Computed values

- cubic Sc4ZnGa12 (space group No. 229): DFT (r2SCAN) E_form -0.4 eV per atom
- trigonal Ti7W6O30 (space group No. 143): DFT (r2SCAN) atomic volume 12 Å³ per atom
- orthorhombic SrMg2Au (space group No. 63): DFT (r2SCAN) atomic volume 26 Å³ per atom
- cubic Cs3Co(NO2)6 (space group No. 202): r2SCAN+rVV10 shear modulus G 12 GPa, elastic modulus (E) 32 GPa
- tetragonal Hf3Sn2 (space group No. 127), (211) face: DFT (r2SCAN) specific surface energy 1.3 J m-2
- hexagonal LaAuSb (space group No. 194): DFT (r2SCAN) atomic volume 27 Å³ per atom [measured: volume = 26.13 Å³/atom (295 K, diffraction)]
- triclinic ZnSc11W12O48 (space group No. 1): r2SCANh (remark: the magnetic order is undecided) total magnetic moment per atom 0.0 μ_B/atom
- Rb2S3 (space group Cmc21): evGW0 computed bandgap 3.7 eV